Calculated properties

Within r2SCAN, HgCdS2 (space group P-4m2) (4 + 4 superlattice) is found to have an atomic volume of 26 Å3/atom.
HgGa3Ti4 (space group I4/mmm) was studied in BEEF-vdW, where its atomic volume equals 17 Å3/atom.
Within HSE06, La4P3Sb (space group Cmmm) is found to have an atomic volume of 29 Å3/atom.
Within vdW-DF-cx, ZnIr3 (space group P4/mmm) is found to have an atomic volume of 14 Å3/atom.
Within r²SCAN+D4, Rb2AsOF5 (space group I4mm) is found to have an atomic volume of 17 Å3/atom.
VTi2 (space group Cmcm) was studied in OFR2, where its atomic volume equals 16 Å3/atom.
VTi2C3 (space group P-3m1) was studied in WC, where its atomic volume equals 10 Å3/atom.
Within vdW-DF-cx, roquesite (copper indium sulfide) (+1.5% biaxial strain in the (001) plane) is found to have an atomic volume of 22 Å3/atom. As measured, unstrained CuInS2 (I-42d) has a volume of 21.20 Å³/atom (diffraction).